Calculated properties

rhombohedral H₃₀Si₁₄C₆O₂₅ [R3̄]; r2SCAN+rVV10; formation energy per atom -1.60 eV per atom
monoclinic CoAsO₄ [P2/c], nonmagnetic calculation; r2SCAN+U; volume 8.8 Å³/atom
monoclinic Tl₂HgO₂ [P2₁/c]; rev-vdW-DF2; crystallographic density Dx 9.28 g/cm3
triclinic OsCdP₈ [P1̄]; PBE; crystallographic density Dx 5.13 g/cm3; energy above the lowest-energy combination of other phases 71 meV per atom; cohesion energy 3.88 eV per atom; electronic density of states at the Fermi level N(EF) 0.13 per eV per atom
Si3F10 [Cm]; r2SCAN+D4; net magnetic moment μ 0.00 μ_B/atom
orthorhombic Ba₂SmInSe₅ [Cmc2₁]; r2SCAN+rVV10; volume 30.1 Å³/atom; vs expt.: volume 29.67 Å³/atom (153 K, diffraction)
CuGeTa4Te4 [Ibam]; PBE; formation energy per atom -0.26 eV per atom
rhombohedral Cs₂NaLuCl₆ [R3̄m]; r2SCAN+rVV10; formation energy per atom -2.51 eV per atom; vs expt.: Cs2NaLuCl6 (ideal cryolite (elpasolite), cubic, Fm-3m): formation enthalpy -2390 kJ/mol (single crystal, 298 K, solution calorimetry with thermochemical cycle)
orthorhombic Gd₆FeCuCd [Immm]; r2SCAN; formation energy per atom -0.09 eV per atom
orthorhombic KTlBr₂ [Amm2]; r2SCAN+rVV10; crystallographic density Dx 5.12 g/cm3; energy above the lowest-energy combination of other phases 22 meV per atom; cohesion energy 3.00 eV per atom
monoclinic La₂CeO₅ [C2/c]; HSE06; calculated minimum direct energy gap 4.18 eV
solid hydrogen peroxide (H2O2) [P41212]; r2SCAN; net magnetic moment μ 0.00 μ_B/atom